PBEsol run on tetragonal Pd4PtAg4 (I4/mmm, no. 139) finished: transverse sound velocity vt of the polycrystalline aggregate = 2.112 km/s, ΘD (elastic) = 284.1 K
PBEsol run on orthorhombic CaPd2AsP3 (Imm2, no. 44), biaxially strained by -1.2% in the (001) plane finished: lowest ω_opt(Γ) (< 0 if imaginary) = 46.68 cm^-1
HSE06 run on monoclinic Be2Si2N3Sb (C2, no. 5) (remark: doubtful: it includes the strain energy of another functional's geometry) finished: ΔHf = -0.62 eV/atom
PBEsol run on RbVN2 (I-42d) finished: atomic volume = 16.8 A^3/atom
r²SCAN run on cubic ZnPtSn (F-43m, no. 216), same cell size and shape as MgPtSn finished: nearest-neighbor distance averaged over all atoms = 2.727 angstrom, mean distance between the zinc site and the 4 closest atoms = 2.727 angstrom
PBEsol run on tetragonal Sr3Al2O6 (I4/mmm, no. 139) finished: atomic volume = 12.8 A^3/atom
r2SCAN+D3(BJ) run on triclinic H3F2 (P1, no. 1), at p = 4.5 GPa finished: atomic volume = 7.7 A^3/atom
MS-PBEl run on rhombohedral CuZr2N (R-3m, no. 166) finished: density of states within about 0.2 eV of the Fermi energy = 0.375 states/eV per atom, ⟨vF⟩ = 4.100 10⁵ m/s
r²SCAN run on rhombohedral Zn3In (R-3m, no. 166) finished: a = 3.103 angstrom, c-axis length = 25.39 angstrom, theoretical density = 7.317 g/cm^3, nearest-neighbor distance averaged over all atoms = 2.701 angstrom
LDA run on triclinic SrGaB2S3O3 (P1, no. 1) finished: atomic volume = 14.7 A^3/atom
PBEsol run on YAl2 (P63/mmc) finished: electrical resistivity at 300 K = 28.8 uOhm cm
r²SCAN run on tetragonal Ba2GaO3Br (P4/nmm, no. 129) finished: directional harmonic mean hole mass ⟨1/mh*⟩⁻¹ = 1.743 m0
HSE03+SOC run on CdLaY (Cmcm) finished: density of states within about 0.2 eV of the Fermi energy = 0.760 states/eV per atom
PBEsol+D3(BJ) run on Na3AsSe4 (I-43m) finished: directional harmonic mean hole mass ⟨1/mh*⟩⁻¹ = 0.856 m0
GFN1-xTB (tight binding) run on h-BN finished: atomic volume = 9.3 A^3/atom [observed: volume = 9.04 Å³/atom (diffraction)]
PBEsol+SOC run on tetragonal LaCo5Al2 (I4/mmm, no. 139) finished: net magnetization = 0.31 Bohr magnetons per atom